DFT results

magnesium titanium oxide Mg₂Ti₃O₈ [P6₃mc], under uniaxial strain of -1.5% in the [0001] direction / DFT (PBEsol) / calculated lowest direct bandgap: 2.913 eV
AlTaO4 [I-4m2], -2% biaxial strain in the (001) plane / r2SCAN meta-GGA / volume: 11 Å^3/atom [measured: unstrained AlTaO4 (C2/m): volume = 11.73 Å³/atom (diffraction)]
Mn2Fe2N [Cmmm], -2.25% uniaxial strain along [001] / optB88-vdW / density of states N(E) averaged over approximately EF ± 0.2 eV: 1.239 states/eV per atom / spin polarization near the Fermi level: 24.14 % / maximum spin magnetic moment on a single atom: 1.882 μ_B
Hf2Rh [I4/mcm], +1% biaxial strain in the (100) plane / DFT-LDA / density of states N(E) averaged over approximately EF ± 0.2 eV: 1.106 states/eV per atom
barium yttrium manganese oxide Ba₂YMn₄O₈ [Cmmm] / r2SCAN meta-GGA / maximum spin magnetic moment on a single atom: 4.230 μ_B
CaBiO3 [P21/c] / DFT (PBEsol) / E_form: -1.9 eV per atom
Si₈GeCSn₆ [Cm] / PET-OMat-S (machine-learned potential) / volume: 24 Å^3/atom
HgAl2S4 [Fd-3m] / PBE0@PBE / calculated VBM–CBM gap: 3.0 eV
Nb₃VC₃Si [P3m1] / PET-OMAD-S (machine-learned potential) / volume: 12 Å^3/atom
vanadium tantalum niobium sulfide VTa₂NbS₈ [Pmmm], under biaxial strain of -3% in the (001) plane, other dimensions fixed / r2SCAN meta-GGA / magnetic moment per atom: 0.1 μ_B/atom
YScInN3 [C2/m], at 4 GPa / r2SCAN meta-GGA / maximum first-shell Sc–neighbour separation r_max: 2.356 Å / ΔV/V0: -2.066 %
Ba2BiSbO6 [Fm-3m] / MACE-MPA-0+D3(BJ) (machine-learned potential) / bulk modulus B0: 130 GPa
ordered YSc₀.₅Al₀.₅N₂ [P4mm] / DFT (PBEsol) / density ρ: 5.124 g/cm^3 / mean nearest-neighbour distance: 2.122 Å / unit-cell edge length a: 3.308 Å / lattice parameter c: 9.055 Å / average nearest-neighbor distance at the 6-coordinate Al site: 2.235 Å
barium tin titanium oxide Ba₃SnTi₂O₉ [Amm2] / MACE-MPA-0+D3(BJ) (machine-learned potential) / softest optical mode frequency at q = 0 (negative if unstable): 85.15 1/cm
wurtzite ZnO [P63mc], +1% uniaxial strain along [0001] / GW (G0W0@LDA) / calculated lowest direct bandgap: 2.158 eV [measured: unstrained ZnO (P63mc): band gap = 3.2 eV (300 K)]
CaMgNH [I-4m2], on the lattice of CaMgNF / PBE+rVV10L / effective mass of electrons: 0.42 m_0
vanadium molybdenum nitride VMoN₂ [P-3m1] / MACE-MPA-0 (machine-learned potential) / E_form: -0.7 eV per atom
ruthenium platinum telluride RuPt₂Te₆ [C2/m] / PET-OMAD-S (machine-learned potential) / softest optical mode frequency at q = 0 (negative if unstable): 48.16 1/cm
ordered Ge₀.₅Si₂.₅N₄ [I-4], ε_biax = -1% in the (110) plane / GFN1-xTB (tight binding) (remark: doubtful) / reciprocal of the direction-averaged inverse hole effective mass: 2.548 m_0
MnFePdNi [Pmm2] / r2SCAN meta-GGA / magnetic moment per atom: 2.0 μ_B/atom
calcium zinc oxide CaZnO₂ [P-4m2], ε_biax = +0.75% in the (001) plane / MACE-MPA-0+D3(BJ) (machine-learned potential) / strain energy Es: 0.585 meV per atom / avg. in-plane stress (+ = tension): 1.159 GPa
SnGe2C [R3m] / rev-vdW-DF2 / E_form: 0.5 eV per atom
calcium manganese oxide CaMnO₂ [C2/m], ε_biax = -2.4% in the (001) plane / DFT-LDA (remark: doubtful) / effective mass of electrons: 1.12 m_0
Pd₃PtGe₂Sn₂ [Pm] / DFT (PBEsol) / total density of states (TDOS) at EF: 0.238 states/eV per atom